Crystal & Space group & System & Theory & Remark & Result & experiment \\
\hline
Al₃Ru₆NbTi₂ & #12 & - & r2SCAN+D3(BJ)-ATM+SOC & - & density of states within about 0.4 eV of the Fermi level 0.668 states/eV per atom & - \\
(110) NpYSb₂ surface & #123 & 6.1 Å film & r2SCAN & - & surface energy 0.62 J/m2 & - \\
Bi2Sb4SeTe8 & - & neutral Se-on-Sb antisite (site 3 of 4) in a sheet, 30-atom cell & HSE06 & doubtful: a missing or small moment may come from starting with too little spin, or none & work function 5.20 eV & - \\
GaAlB2As4 & Amm2 & Si substituting for Al, 1 in 4 & PBEsol & - & substitution energy 1.14 eV & - \\
Pd₅S₂ & #2 & neutral Pd vacancy (4-fold site), 28-atom cell, S-rich & AM05 & doubtful: it includes the strain energy of another functional's geometry & formation energy 0.32 eV & - \\
(11-20) Al₂Ga₂NP₃ surface & #156 & 3.7 Å film & HSE06 & - & theoretical band gap 3.15 eV & - \\
(110) Mn₂TiSb surface & #225 & 8.5 Å film & vdW-DF2 & doubtful & work function 3.97 eV & - \\
(100) dicalcium cuprate surface & #71 & 9.7 Å film & HSEsol & - & theoretical band gap 0.00 eV & bulk Ca2CuO3 (Immm): band gap = 1.7 eV (electron spectroscopy) \\
Cd2SeTe & P4/nmm & (100) surface, 4.2 Å film & PBEsol & - & theoretical smallest direct gap 0.514 eV & - \\
CdHgZnSe3 & Cm & (010) surface, 4.2 Å film & HSE06 & - & mean distance to the nearest neighbour 2.458 Å; distance between the film's outermost nuclei 2.535 Å; shortest distance between two atoms 2.381 Å & - \\
AlB2-type VB2 & P6/mmm & Li substituting for V, 1 in 8 & BEEF-vdW & - & density of states within about 0.4 eV of the Fermi level 0.326 states/eV per atom & - \\
L12 Ni₃Mn & - & W-on-Mn substitution, 1 in 8 & PET-OMat-S (machine-learned potential) & - & substitution energy 0.00 eV & - \\